Simulation summary

Calculations on the (110) facet of NbP (niobium phosphide) (I4₁md, #109) (3.5 Å film) with PET-MAD-S 1.6 (machine-learned potential) yield a surface energy σ of 2.18 J m-2.
With DFT-PBE, we obtain for NiPtGe₂(010) surface (P2₁/m, #11) (5.4 Å film) a DOS within ~0.2 eV of E_F of 0.537 states/eV per atom.
Calculations on InSc₂N₃ (Pmmm, #47) with DFT-PBEsol (remark: doubtful) yield a mean electronic dielectric constant ε_∞ of 10.76 and a directionally averaged long-wavelength refractive index of 3.281.
Calculations on β-GaSe (P63/mmc) with PBE+D3(BJ) yield a calculated E_gap of 0.86 eV. In the lab, it shows a band gap of 2.0 eV.
With DFT (LDA), we obtain for zinc-blende Si₀.₅Ge₀.₅(110) surface (5.9 Å film, hydrogen-capped) an electron affinity χ of 3.17 eV.
Calculations on a neutral Mo interstitial in TaMo2ReS8 (Pmm2) (24-atom cell, from the pure elements) with DFT (LDA) (remark: doubtful: it includes the strain energy of another functional's geometry) yield a defect formation energy of 2.00 eV.
Calculations on neutral V_Ti in ordered YTiGe₀.₅Si₀.₅ (P4mm, #99) (24-atom cell) with DFT (LDA) yield a DOS within ~0.4 eV of E_F of 1.182 states/eV per atom.
Calculations on CuLiH₂(110) surface (I4̄2d, #122) (6.0 Å film) with PBE+D3(BJ) yield a VBM depth below vacuum of 4.25 eV.